{"compound": "orthorhombic Au4 K2 Rb2 S3 Se1", "space_group": "Imm2", "method": "r2SCAN", "cell volume per atom [Å^3/atom]": 29.7}
{"compound": "monoclinic Br1 Cl3 Se2 Sr4", "space_group": "Cm", "system": "same cell size and shape as Sr₄Te₂BrCl₃", "method": "HSE06", "theoretical lowest direct bandgap [eV]": 4.138}
{"compound": "trigonal Hf2 S1 Se5 Sn1", "space_group": "P3m1", "system": "+1.6% axial strain in the [11-20] direction", "method": "HSE06+D3(BJ)", "theoretical bandgap [eV]": 1.00}
{"compound": "tetragonal Pd3 Sn1", "space_group": "I4/mmm", "method": "optB88-vdW", "cell volume per atom [Å^3/atom]": 16.9, "measured": "Pd3 Sn1 (Pm-3m): volume = 15.61 Å³/atom (diffraction)"}